When AsI3 (R-3) is measured, the volume is 40.19 Å³/atom (diffraction). With r2SCAN+D4, we obtain for BiI3-type arsenic(III) iodide a mean atomic volume of 39.6 Å³/atom. Experiment gives UPS (P4/nmm) a volume of 19.34 Å³/atom (diffraction). With DFT-PBE, we obtain for UPS [I4mm] a mean atomic volume of 18.9 Å³/atom. With DFT-r2SCAN, we obtain for cubic AlCoNiSc [#216] a mean atomic volume of 13.6 Å³/atom. With DFT-r2SCAN, we obtain for tetragonal Ba₂Cd₂CrO₂Sb₂ [#139] a mean atomic volume of 23.0 Å³/atom. Experimentally, CsF (Fm-3m) has a volume of 27.11 Å³/atom (diffraction). Calculations on CsCl-type CsF [Pm-3m] with DFT-r2SCAN yield a mean atomic volume of 24.0 Å³/atom. Calculations on tetragonal LuNaO₂ [#141] with DFT-HSE06 yield a mean atomic volume of 12.9 Å³/atom. With DFT-PBE, we obtain for rhombohedral B₂NTi₂ [#166] (no spin) a mean atomic volume of 9.0 Å³/atom. With DFT-r2SCAN, we obtain for Mg2RuH6 [Fm-3m] a mean atomic volume of 8.0 Å³/atom. With HSE06+D3, we obtain for tetragonal BaSe₅Th₂ [#140] a mean atomic volume of 26.7 Å³/atom. With r2SCAN+U, we obtain for KAgMnCl6 [I-4] a mean atomic volume of 26.3 Å³/atom. With DFT-PBE, we obtain for tetragonal B₂F₇K [#113] a mean atomic volume of 15.0 Å³/atom. Calculations on monoclinic BrCl₃I₃P [#11] with r2SCAN+D4 yield a mean atomic volume of 38.0 Å³/atom. With r2SCAN+U, we obtain for cubic CoCs₂F₆Pd [#225] a mean atomic volume of 15.9 Å³/atom. With r2SCANh, we obtain for monoclinic As₂O₇Sn [#5] a mean atomic volume of 13.2 Å³/atom. With DFT-PBE, we obtain for Ta3Ni3B2P [P-62m] a mean atomic volume of 11.8 Å³/atom. Calculations on Sc2ClF5 [Imm2] with r2SCAN+rVV10 yield a mean atomic volume of 15.9 Å³/atom.